Simulation summary

Task: estimate the DFT (r2SCAN) result for SrThRu8P24 [Pm-3].
Answer: theoretical band gap 0.00 eV

Q: What does hybrid DFT (HSE06) give for Pb4MgSe5 [I4, #79]?
A: The theoretical band gap is 1.30 eV.

Task: estimate the r2SCAN+rVV10 result for ordered Ga0.5Al0.5As [P3m1, #156].
Answer: theoretical band gap 1.23 eV

Q: What does hybrid DFT (HSE06) give for CdGaSbS [Pmn21, #31]?
A: The theoretical band gap is 0.96 eV.

Q: What does hybrid DFT (HSE06) give for Ca2LuInTe4 [Cmmm, #65]?
A: The theoretical band gap is 1.19 eV.

Task: estimate the DFT (r2SCAN) result for Ti3SnN [Cmcm, #63].
Answer: theoretical band gap 0.00 eV

Q: What does DD-r2SCANH with spin-orbit coupling give for Cs3AuSi4 [Pmmn, #59]?
A: The theoretical band gap is 1.39 eV.

Task: estimate the hybrid DFT (HSE06) result for gamma-nitrogen.
Answer: theoretical band gap 9.18 eV
As measured, N2 (Pa-3) has an optical gap of 8.5 eV (film, 6 K, VUV absorption).

Task: estimate the HSE06 with spin-orbit coupling result for SnS2 [R-3m].
Answer: theoretical band gap 2.26 eV
When SnS2 (P-3m1) is measured, the band gap is 2.31 eV.

Q: What does DFT (r2SCAN) give for MoFe2B2 [P4/mbm]?
A: The theoretical band gap is 0.00 eV.

Q: What does TASK give for ErHS [P-6m2, #187] (remark: 4f levels left out)?
A: The theoretical band gap is 2.82 eV.

Q: What does hybrid DFT (HSE06) give for HgS2 [C2/c, #15]?
A: The theoretical band gap is 1.75 eV.